| crystal | symmetry | case | method | remark | result | expt. |
|---|---|---|---|---|---|---|
| hexagonal HfNbCN(112̄0) surface | #187 | 7.4 Å film | DFT-PBEsol | - | work function 3.2 eV | - |
| MgO | Fm-3m | (110) surface, 9.0 Å film | PBE0@PBE | - | calculated lowest direct bandgap 4.324 eV | bulk MgO (rock-salt, Fm-3m): band gap = 7.8 eV (approximate) |
| monoclinic In₃NAsSb | #8 | - | DFT-PBEsol | - | E_f 0.1 eV/atom | - |
| TiVSi2 | Cmmm | (010) surface, 4.2 Å film | DFT-PBEsol | - | work function 3.9 eV | - |
| orthorhombic ZnSb | Pbca | - | MACE-MPA-0 (machine-learned potential) | - | E_f 0.0 eV/atom | formation enthalpy = -4.552 kcal/mol, or -0.0987 eV/atom (298 K) |
| hexagonal Mn₂SbBi | #187 | - | DFT-PBE | - | magnetic moment 1.7 μB/atom | - |
| hexagonal AgAl(112̄0) surface | #187 | 4.5 Å film | PET-MAD-S 1.6 (machine-learned potential) | - | surface energy 1.1 J/m² | - |
| orthorhombic TiNbSi₄(110) surface | #22 | 8.4 Å film | r2SCAN+rVV10 | - | work function 4.3 eV | - |
| face-centered cubic Pd | - | neutral H interstitial (Hᵢ), 27-atom cell | PBE+D2 | doubtful: the average over energy may be far from the value at the Fermi level itself, and can even change the other way | average DOS within approximately ±0.4 eV of the Fermi level 1.473 states/eV per atom | - |
| rock-salt YN(110) surface | - | 6.9 Å film | DFT (LDA) | - | electron affinity χ 2.3 eV | - |
| sinoite (Si₂N₂O) | - | Sb atom occupying a Si lattice site (Sb_Si), 1 in 12 | DFT-PBEsol | - | ΔE_sub 6.1 eV | - |
| C15 ZrMn₂ | #227 | - | DFT-PBEsol | - | average DOS within approximately ±0.4 eV of the Fermi level 1.228 states/eV per atom; electron spin polarization in an energy window around EF 25.92 %; max. atomic spin moment ms 0.807 μ_B | - |
| trigonal B₂NP(112̄0) surface | #156 | 8.6 Å film | DFT-r2SCAN | - | ionisation energy 4.8 eV | - |
| Pb3C2Ge | P3m1 | (11-20) surface, 3.9 Å film | DFT-r2SCAN | doubtful | work function 4.3 eV | - |
| monoclinic ordered Cd₀.₂Mg₀.₂Zn₀.₆O | #8 | - | PBE+D4 | doubtful: it includes the strain energy of another functional's geometry | E_f -1.7 eV/atom | - |
| L12 MnNi3 | Pm-3m | (111) surface, 8.2 Å film | DFT-PBE | - | mean NN distance 2.485 Å; distance between the top and bottom atomic planes of the slab 6.311 Å; smallest interatomic separation 2.477 Å | - |
| rhombohedral HfZrCN | #160 | - | DFT-r2SCAN | doubtful: it includes the strain energy of another functional's geometry | E_f -1.6 eV/atom | - |
| MnCr2O4 | Fd-3m | neutral Mn vacancy, 28-atom cell | DFT-PBE | - | cell spin magnetic moment 7.001 μ_B; max. atomic spin moment ms 4.260 μ_B | - |
| orthorhombic Cd₂SnO₄(010) surface | - | 14.9 Å film | DFT-PBE | doubtful: it includes the strain energy of another functional's geometry | surface energy 1.0 J/m² | - |
| cubic Ru₂P | #225 | Ni atom occupying a Ru lattice site (Ni_Ru), 1 in 16 | DFT-PBEsol | - | average DOS within approximately ±0.4 eV of the Fermi level 1.062 states/eV per atom | - |
| orthorhombic ordered Mg₂Ge₀.₅Si₀.₅O₄ | #46 | Na atom occupying a Mg lattice site (Na_Mg) (site 1 of 4), 1 in 8 | DFT-PBE | - | ΔE_sub 4.4 eV | - |
| rhombohedral PbSiGe₂(112̄0) surface | #160 | 4.2 Å film | DFT-PBEsol | - | ionisation energy 4.7 eV | - |
| tetragonal IrPd₂NiGe₂(100) surface | #129 | 7.4 Å film | DFT-r2SCAN | - | calculated band-gap energy 0.0 eV | - |
| AlB3N4 | P3m1 | (11-20) surface, 4.1 Å film | DFT-HSE06 | - | electron affinity χ 3.1 eV | - |
| monoclinic ordered W₀.₃₇₅Mo₀.₆₂₅N | #8 | neutral N vacancy defect (Vac_N) (site 3 of 6), 32-atom cell | r2SCAN+SOC | - | average DOS within approximately ±0.4 eV of the Fermi level 0.368 states/eV per atom | - |
| Nb2WMo2 | C2/m | (110) surface, 12.7 Å film | DFT-PBE | doubtful: it includes the strain energy of another functional's geometry | surface energy 2.8 J/m² | - |
| 1T-TaS₂ | - | ultrathin sheet, 2 layers | DFT-r2SCAN | - | average DOS within approximately ±0.2 eV of the Fermi level 0.467 states/eV per atom | - |
| ZrGa2-type TiAl₂ | - | Ta atom occupying a Ti lattice site (Ta_Ti), 1 in 12 | DFT-PBE | - | average DOS within approximately ±0.4 eV of the Fermi level 0.466 states/eV per atom | - |
| cubic Ag₂O(111) surface | - | 8.3 Å film | DFT-PBE | - | mean NN distance 2.089 Å; distance between the top and bottom atomic planes of the slab 6.874 Å; smallest interatomic separation 2.058 Å | - |
| fcc Au | - | - | RPBE | - | cell volume per atom 19 Å^3/atom | volume = 16.96 Å³/atom (diffraction) |
| ilmenite NaSbO₃(101̄1) surface | #148 | 13.5 Å film | DFT-r2SCAN | doubtful: it includes the strain energy of another functional's geometry | surface energy 1.1 J/m² | - |
| rhombohedral Mg₄AlSb | #166 | neutral Sb vacancy defect (Vac_Sb), 24-atom cell | PBE+D3 | doubtful | average DOS within approximately ±0.4 eV of the Fermi level 0.321 states/eV per atom | - |